Benchmark for MoPt2Si3 (Pmc21)

### Volume
| source | value | notes |
|---|---|---|
| DFT (PBE) | 14.96 Å³/atom | calculated |
| PET-OMAD-S (machine-learned potential) | 14.53 Å³/atom | calculated |
| PET-OMat-S (machine-learned potential) | 14.99 Å³/atom | calculated |
| DFT (PBEsol) | 14.54 Å³/atom | calculated |
| rev-vdW-DF2 | 14.91 Å³/atom | calculated |
| r2SCAN+rVV10 | 14.61 Å³/atom | calculated |
| MS0 | 14.5 Å³/atom | calculated |
| DFT-LDA | 14.39 Å³/atom | calculated |
| r2SCAN meta-GGA | 14.71 Å³/atom | calculated |
| MACE-MPA-0 (machine-learned potential) | 14.73 Å³/atom | calculated |
| experiment | 14.57 Å³/atom | 293 K, diffraction |